{"compound": "LaTaN2O", "space_group": "#69", "system": "+0.5% biaxial strain in the (100) plane", "method": "PBEsol", "calculated smallest direct gap [eV]": 0.800, "expt.": "unstrained LaTaN2O (alloy, Imma): band gap 2.0 eV (optical measurement)"}
{"compound": "hafnium tin oxide HfSn3O8", "space_group": "#65", "method": "PBE0@PBE", "calculated smallest direct gap [eV]": 4.397}
{"compound": "Si3C4", "space_group": "C2/m", "system": "+3% shear strain between [100] and [010]", "method": "PBEsol", "calculated smallest direct gap [eV]": 1.238}
{"compound": "ordered In0.75Ga0.25P", "space_group": "#38", "system": "+2.25% biaxial strain in the (001) plane, other dimensions held", "method": "HSE06@PBE", "calculated smallest direct gap [eV]": 0.988, "expt.": "In0.75Ga0.25P (P63mc): band gap 1.6 eV (nanostructure, 10 K, photoluminescence assigned to band-to-band emission)"}
{"compound": "PbC2O4", "space_group": "C2/c", "system": "+1.6% biaxial strain in the (010) plane, other dimensions held", "method": "HSE06", "calculated smallest direct gap [eV]": 4.380}
{"compound": "SrAl2O4", "space_group": "Ama2", "method": "TASK", "calculated smallest direct gap [eV]": 6.519, "expt.": "SrAl2O4 (P21): band gap 6.5 eV"}
{"compound": "LiNbO3-type LiTaO3", "method": "PBEsol", "remark": "doubtful", "calculated smallest direct gap [eV]": 3.726, "expt.": "smallest direct gap 4.9 eV (298 K)"}
{"compound": "SiH4", "space_group": "#15", "system": "at 8 GPa", "method": "PBEsol+D3", "remark": "doubtful: it relaxed to a cell whose proportions differ from the given one's by over 8%", "calculated smallest direct gap [eV]": 4.370}
{"compound": "C14H10P2", "space_group": "#14", "method": "HSE06+D3(BJ)", "calculated smallest direct gap [eV]": 2.954}
{"compound": "cubic perovskite LaAlO3", "method": "PBEsol+SOC", "calculated smallest direct gap [eV]": 3.460, "expt.": "LaAlO3 (perovskite, R-3c): band gap 5.6 eV"}
{"compound": "sodium aluminum sulfide NaAlS2", "space_group": "#164", "method": "DD-r2SCANH", "calculated smallest direct gap [eV]": 4.931}
{"compound": "C6H5FN2", "space_group": "#2", "system": "at 3 GPa", "method": "r2SCAN+D3(BJ)", "calculated smallest direct gap [eV]": 3.617}
{"compound": "ordered Sn0.3Ge0.4Si0.3", "space_group": "#44", "system": "+1.5% biaxial strain in the (001) plane, other dimensions held", "method": "HSE06", "calculated smallest direct gap [eV]": 0.562, "strain energy Es [meV atom⁻¹]": 6.116, "mean in-plane stress (negative in compression) [GPa]": 2.238}
{"compound": "Ba2MgS2Br2", "space_group": "#139", "method": "r2SCANh", "calculated smallest direct gap [eV]": 3.955}
{"compound": "Ca3GeO", "space_group": "#74", "system": "+0.75% uniaxial strain along [010]", "method": "HSE06", "calculated smallest direct gap [eV]": 0.583, "strain energy Es [meV atom⁻¹]": 0.437, "uniaxial stress σ (positive in tension) [GPa]": 0.873, "expt.": "Ca3GeO (Imma): optical gap 0.8 eV (from a Tauc plot for a direct gap, at room temperature, by diffuse reflectance, on a pressed powder)"}
{"compound": "Rb2KAg3Sb2", "space_group": "R-3m", "system": "+2% biaxial strain in the (10-10) plane", "method": "evGW@r2SCAN", "calculated smallest direct gap [eV]": 2.192}
{"compound": "magnesium hafnium nitride MgHfN2", "space_group": "#156", "system": "-1.5% biaxial strain in the (11-20) plane", "method": "r2SCANh", "calculated smallest direct gap [eV]": 4.421}
{"compound": "ordered Cs3Ta0.5Nb0.5Se4", "space_group": "#215", "method": "HSE06", "calculated smallest direct gap [eV]": 2.944, "median optical transition energy [eV]": 6.675}
{"compound": "brannerite-type ZnV2O6", "system": "+3% biaxial strain in the (010) plane, other dimensions held", "method": "r²SCAN", "calculated smallest direct gap [eV]": 2.631, "expt.": "unstrained ZnV2O6 (C2/m): smallest direct gap 2.6 eV (powder, diffuse reflectance)"}
{"compound": "chalcopyrite CuGaS2", "method": "MS1", "calculated smallest direct gap [eV]": 1.164, "expt.": "band gap 2.4 eV (chalcopyrite, 300 K)"}
{"compound": "Cd5MgSe4Te2", "space_group": "P3m1", "system": "+1.6% uniaxial strain along [11-20], other dimensions held", "method": "SOGGA", "remark": "doubtful: the gap is so narrow that the bands may be crossed or inverted", "calculated smallest direct gap [eV]": 0.113}
{"compound": "tetragonal perovskite SrZrO3", "system": "at 12 GPa", "method": "DD-r2SCANH", "calculated smallest direct gap [eV]": 6.301}
{"compound": "GaBAs2", "space_group": "#26", "method": "evGW0@r2SCAN", "calculated smallest direct gap [eV]": 1.034}
{"compound": "Cd3CaO4", "space_group": "Cmmm", "method": "HSE06", "calculated smallest direct gap [eV]": 1.556}
{"compound": "C10H8Br2F2N2Pd", "space_group": "#2", "system": "at 1 GPa", "method": "HSEsol", "calculated smallest direct gap [eV]": 3.588}
{"compound": "scandium titanium tantalum oxide ScTiTaO6", "space_group": "#163", "method": "HLE17", "calculated smallest direct gap [eV]": 3.013}
{"compound": "PbHg4SeTe4", "space_group": "Imm2", "system": "on the lattice of CdHg4SeTe4", "method": "LDA", "calculated smallest direct gap [eV]": 0.602}
{"compound": "silver gallium sulfide AgGaS2", "space_group": "#166", "method": "PBEsol+D3", "calculated smallest direct gap [eV]": 1.229, "expt.": "AgGaS2 (I-42d): band gap 2.73 eV (direct)"}
{"compound": "AgHF2", "space_group": "#194", "system": "+2.4% biaxial strain in the (0001) plane", "method": "GLLB-SC", "calculated smallest direct gap [eV]": 4.768}
{"compound": "yttrium gallium fluoride YGaF6", "space_group": "#225", "method": "revPBE0", "calculated smallest direct gap [eV]": 9.780}
{"compound": "SrTlO6I", "space_group": "P312", "method": "DD-r2SCANH", "calculated smallest direct gap [eV]": 4.615}
{"compound": "CsK2Ag3C6", "space_group": "C2/m", "system": "on the lattice of RbK2Ag3C6", "method": "mBJ", "calculated smallest direct gap [eV]": 3.358}